Compound & Space group & Case & Method & Remark & Result & observed \\
\hline
Sc$_{2}$SSe$_{2}$ & Immm & - & mBEEF & - & hole mass (harmonic mean over directions) 0.373 m_e & - \\
beta-cristobalite-type GeO$_{2}$ & I-42d & - & WC & - & volume 16 Å³/atom & GeO2 (P42/mnm): volume = 9.21 Å³/atom (diffraction) \\
MgHgZnSe$_{3}$ & P3m1 & (11-20) in-plane biaxial strain of -1% & r²SCAN & without LO-TO splitting & top optical phonon 299 cm-1 & - \\
BaCu$_{2}$SiS$_{4}$ & I-42m & - & PBEsol+D3(BJ) & without LO-TO splitting & top optical phonon 532 cm-1 & - \\
NaSrTlCl$_{6}$ & P312 & - & r²SCAN & without LO-TO splitting & top optical phonon 238 cm-1 & - \\
HgPbF$_{6}$ & R-3 & - & PBE0 & doubtful: it relaxed to a cell whose proportions differ from the given one's by over 8% & calculated smallest direct gap 3.732 eV & - \\
In$_{4}$N$_{3}$As & P3m1 & uniaxial [0001] strain of -2.4% & r²SCAN & doubtful: the k-mesh, or the interpolation on it, may be too coarse; without LO-TO splitting & top optical phonon 546 cm-1 & - \\
BaPdO$_{3}$ & P6$_{3}$mc & - & HSE06 & - & calculated smallest direct gap 3.542 eV & - \\
VRh & P2/m & - & PBEsol & - & energy of formation -0.4 eV/atom & - \\
CuZnCl$_{3}$ & Cmc2$_{1}$ & - & PET-MAD-S 1.6+D3(BJ) (machine-learned potential) & - & volume 21 Å³/atom & - \\
PbSe & R3m & - & LDA & - & calculated smallest direct gap 1.512 eV & PbSe (rocksalt, Fm-3m): smallest direct gap = 0.29 eV (300 K, direct) \\
Pt$_{3}$Se$_{4}$TeS & Cm & - & rVV10 & - & bulk modulus 55 GPa & - \\
CuHf$_{3}$N$_{4}$ & Pm-3m & - & r²SCAN & - & energy of formation -1.4 eV/atom & - \\
NiAs-type ScTe & - & uniaxial [1-100] strain of -2% & HSE06 & - & volume 25 Å³/atom & - \\
GaAl$_{4}$P$_{2}$As$_{3}$ & I-4m2 & uniaxial [110] strain of -0.75% & HSE06 & - & calculated smallest direct gap 2.252 eV & - \\
TiCu$_{3}$ & Pm-3m & - & EAM (force field) & - & lowest optical phonon at the zone centre (negative if imaginary) 143.3 cm⁻¹ & - \\
Si$_{4}$CGe$_{3}$ & P-4m2 & - & AM05 & - & density of states within about 0.2 eV of the Fermi level 0.092 states/eV per atom & - \\
Ti$_{5}$VCN$_{5}$ & P3m1 & - & vdW-DF2 & - & calculated band gap 0.0 eV & - \\
Ca$_{2}$InSbO$_{6}$ & C2/m & - & RS-DDH & - & calculated smallest direct gap 4.810 eV & Ca2InSbO6 (P21/c): band gap = 4.5 eV (powder, diffuse reflectance) \\
Y6BiO12 & R-3 & -1.6% uniaxial strain along [0001] & HISS & - & volume 14 Å³/atom & - \\
Ta2GaC MAX phase & P63/mmc & - & revTPSS & - & volume 14 Å³/atom & - \\
Zn$_{5}$NiO$_{6}$ & C2/m & - & PBEsol & doubtful & hole mass (harmonic mean over directions) 1.105 m_e & - \\
Mg2SeTe & P4/mmm & +3.38% shear strain between [100] and [001] & HSE06 & - & calculated smallest direct gap 1.507 eV; energy relative to the unstrained cell 3.103 meV/atom; shear stress 1.264 GPa & - \\
LaNiRuGe$_{2}$ & I-4m2 & - & HSE12s & - & volume 18 Å³/atom & - \\